Computed values

Experiment gives GaTe0.5Se0.5 (alloy, monoclinic, C2/m) a band gap of 1.8 eV (nanostructure, photoluminescence). Ga2TeSe (R3m) (ε_biax = -2.25% in the (0001) plane, all other strains zero) was studied in HSE06@PBE, where its calculated smallest direct gap equals 1.232 eV.

CuMnO2 (C2/m) was studied in DFT (PBE) (remark: not the ground state; doubtful), where its density of states within about 0.2 eV of the Fermi level equals 0.074 states/eV per atom and its spin polarisation near the Fermi level equals 99.44 %.